{"formula": "Co3Fe", "sg": "C2/m", "xc": "SevenNet-0 (machine-learned potential)", "compression modulus [GPa]": 187}
{"formula": "MoZr2N3", "sg": "P-3m1", "xc": "PET-OMat-S (machine-learned potential)", "compression modulus [GPa]": 249}
{"formula": "MoSO4", "sg": "Cmmm", "xc": "PET-OMat-S (machine-learned potential)", "remark": "doubtful: it relaxed to a cell whose proportions differ from the given one's by over 8%", "compression modulus [GPa]": 180}
{"formula": "TiW6", "sg": "Fmmm", "xc": "PET-OMAD-S (machine-learned potential)", "compression modulus [GPa]": 257}
{"formula": "InAlPSb", "sg": "Pmm2", "xc": "PET-MAD-S 1.6 (machine-learned potential)", "compression modulus [GPa]": 58}
{"formula": "ordered SnS0.5Se0.5", "sg": "R-3m", "xc": "PBEsol", "compression modulus [GPa]": 58}
{"formula": "zinc-blende gallium nitride", "experimental value": "GaN (wurtzite, P63mc): bulk modulus 203 GPa", "xc": "rVV10", "compression modulus [GPa]": 164}
{"formula": "MnP-type platinum silicide", "xc": "SevenNet-0 (machine-learned potential)", "compression modulus [GPa]": 149}
{"formula": "InGa2P2As", "sg": "I-4m2", "xc": "PET-OMat-S (machine-learned potential)", "compression modulus [GPa]": 64}
{"formula": "vanadium monoboride", "sg": "Fm-3m", "xc": "SevenNet-0 (machine-learned potential)", "compression modulus [GPa]": 247}
{"formula": "ordered Hf0.5Ti0.5Se2", "sg": "P21/m", "xc": "MACE-MPA-0 (machine-learned potential)", "compression modulus [GPa]": 49}
{"formula": "ordered In0.5Al1.5O3", "sg": "R3", "xc": "PBE", "compression modulus [GPa]": 200}
{"formula": "Cs2PbZnBr6", "sg": "I4/m", "xc": "PET-OMat-S+D3(BJ) (machine-learned potential)", "compression modulus [GPa]": 25}
{"formula": "CdHg2Zn3Se6", "sg": "Cm", "xc": "Stillinger-Weber (force field)", "compression modulus [GPa]": 61}
{"formula": "La5ScO9", "sg": "R3", "xc": "MACE-MPA-0 (machine-learned potential)", "compression modulus [GPa]": 83}
{"formula": "Pt3CoAl4", "sg": "R3", "xc": "PET-OMat-S (machine-learned potential)", "compression modulus [GPa]": 175}
{"formula": "MgCo4O5", "sg": "I-4", "xc": "MACE-MPA-0 (machine-learned potential)", "compression modulus [GPa]": 160}
{"formula": "BC8 germanium", "experimental value": "Ge (4-coordinated, Fd-3m): bulk modulus 75 GPa", "xc": "GFN1-xTB (tight binding)", "compression modulus [GPa]": 63}
{"formula": "PdPt3", "sg": "R-3m", "xc": "EAM (force field)", "compression modulus [GPa]": 273}
{"formula": "FeCoPtPd", "sg": "Pmmm", "xc": "EAM (force field)", "compression modulus [GPa]": 209}
{"formula": "AlNi", "sg": "P4/mmm", "case": "using the AlCu cell parameters", "experimental value": "unstrained AlNi (Pm-3m): bulk modulus 158 GPa", "xc": "SevenNet-l3i5 (machine-learned potential)", "remark": "doubtful: it relaxed to a cell whose proportions differ from the given one's by over 8%", "compression modulus [GPa]": 103}
{"formula": "L12 MnPt3", "xc": "PBEsol", "compression modulus [GPa]": 253}
{"formula": "Hf2TiC3", "sg": "P-3m1", "xc": "PBE", "compression modulus [GPa]": 240}
{"formula": "Ge4SSe2Te", "sg": "Pm", "xc": "rVV10", "compression modulus [GPa]": 27}
{"formula": "BaPbZr2O6", "sg": "Cmcm", "xc": "MACE-MPA-0 (machine-learned potential)", "compression modulus [GPa]": 107}
{"formula": "ScTaGeO", "sg": "P-6m2", "xc": "MACE-MPA-0 (machine-learned potential)", "compression modulus [GPa]": 152}
{"formula": "HfSSe", "sg": "P-3m1", "xc": "r2SCAN+D3(BJ)", "compression modulus [GPa]": 37}
{"formula": "Pb3Ti3WO12", "sg": "R3", "xc": "CHGNet 0.3.0 (machine-learned potential)", "compression modulus [GPa]": 36}
{"formula": "Be5Au", "sg": "F-43m", "xc": "PBE", "compression modulus [GPa]": 142}
{"formula": "Ti4MoN5", "sg": "R-3m", "xc": "PET-OMat-S (machine-learned potential)", "compression modulus [GPa]": 285}
{"formula": "HfGeN2", "sg": "P4/mmm", "xc": "PET-MAD-S 1.6 (machine-learned potential)", "compression modulus [GPa]": 216}
{"formula": "antiperovskite Fe3GaC", "xc": "r²SCAN", "remark": "doubtful", "compression modulus [GPa]": 177}